First-principles data

At the r2SCAN, Reuss's bound at 300 K level, potassium hexaboride (No. 221) shows a r2SCAN Reuss-averaged bulk modulus at 300 K of 134 GPa. According to HSE06, Na6HS2F (No. 225) has a calculated E_g (direct) of 4.83 eV. According to HSE06, of the electrons alone, at long wavelengths, K2TlSb (No. 225) has a refractive index anisotropy (Δn) of 0.000 and an index of refraction (n) of 4.480. According to r2SCAN+rVV10, TlBiTi2O6 (No. 123) has a lowest optic-mode frequency ω_opt,min of -26 1/cm and a maximum zone-center phonon frequency with LO-TO splitting of 996 1/cm. According to PBEsol, B3 beryllium selenide has a PBEsol temperature derivative of pressure at constant volume and 300 K of 1.67 MPa/K and a magnitude of (∂P/∂T)_V at 300 K from PBEsol of 1.67 MPa/K. At the HSE06 level, Cs2ThCl6 (No. 164) shows a calculated VBM–CBM gap of 6.34 eV. According to PBEsol, Ta5Mo2B4C4 (No. 71) has a net spin moment of 0.00 μ_B/atom. At the r²SCAN level, Rb2Li2HfSe4 (No. 21) shows a r2SCAN electronic dielectric constant of 3.69. Experiment gives CoSi2 (Fm-3m) a formation enthalpy of -24.6 kcal/mol, or -0.356 eV/atom (298 K). At the PBEsol level, fluorite-type cobalt disilicide (No. 225) shows a ΔH_f of -0.58 eV atom⁻¹. In the lab, CuAlBr4 (P-42c) shows a volume of 29.04 Å³/atom (293 K, diffraction). At the r2SCAN+D4 level, CuAlBr4 (P-42c) shows a volume per atom of 28.3 A^3/atom. According to r2SCAN, averaged at 300 K, Rb2ZrO3 (Cmcm) has a mean hole effective mass m_h* of 2.33 m_0. At the r2SCAN+rVV10 level, Cs2AgGeBr4Cl2 (No. 123) shows a mass density of 4.62 g/cm3, an energy relative to competing phases of 11 meV/atom, an atomisation energy per atom of 3.05 eV atom⁻¹ and a total DOS at the Fermi energy of 0.13 per eV per atom. At the r2SCAN+rVV10 level, Rb2CuTaS4 (Fddd) shows a mass density of 4.11 g/cm3, an energy relative to competing phases of -13 meV/atom and an atomisation energy per atom of 4.58 eV atom⁻¹. According to r2SCAN+rVV10, NaNbTe2 (No. 160) has a mass density of 6.15 g/cm3, an energy relative to competing phases of 8 meV/atom and an atomisation energy per atom of 3.99 eV atom⁻¹. Experimentally, Sb2S3 (Pnma) has an electronic permittivity of 7.2 (in the basal plane, 320 K, infrared reflectance). According to r²SCAN, stibnite (Sb2S3) (Pnma) has an ε_∞ of 10.71. According to r2SCAN+rVV10, Hf5SiBi3 (No. 193) has a net spin moment of 0.00 μ_B/atom. According to r2SCAN+rVV10, MgAl2Te3Se (No. 160) has a ΔH_f of -0.79 eV atom⁻¹. At the r²SCAN level, Chevrel phase InMo6Se8 (No. 148) shows a net spin moment of 0.00 μ_B/atom. In the lab, CaO (NaCl structure, Fm-3m) shows a smallest direct gap of 6.88 eV (2 K, at X). According to HSE06, CaO (P63/mmc) has a calculated E_g (direct) of 5.50 eV. At the r²SCAN level, Ca2IrSiI (R3m) (wavelength: 633, thickness: 10) shows a smallest principal plasma frequency ħω_p of 0.44 eV, a width of the transparency window above the lowest plasmon of 0.00 eV, a reflectivity R(λ = 633 nm) of 53 %, a plasmonic quality factor −ε_1/ε_2 at 633 nm of 0.36, a lightness in CIE L*a*b* colour space of 69 and a redness (a*) of 20. At the PBEsol level, Li3Al3(BO3)4 (No. 220) shows a ΔH_f of -2.62 eV atom⁻¹. At the Boltzmann equation in r2SCAN level, Dy3GaS6 (No. 36) shows a relative coherence contribution to the lattice thermal conductivity at 300 K (BTE, r2SCAN) of 6 %, an average κ_L (r2SCAN, 300 K) of 3.33 W m-1 K-1, a lattice thermal conductivity anisotropy ratio κ_max/κ_min at 300 K (BTE, r2SCAN) of 1.45, a lowest directional κ_L at 300 K (r2SCAN, phonon BTE) of 2.63 W m-1 K-1 and an average phonon linewidth-to-frequency ratio at 300 K from the Boltzmann transport equation with r2SCAN of 1.6 %. At the r²SCAN level, Ti2TaN (No. 166) shows a volume per atom of 13.8 A^3/atom. At the r²SCAN level, Na2Mg4Hg4Cd (No. 72) shows a ΔH_f of -0.19 eV atom⁻¹.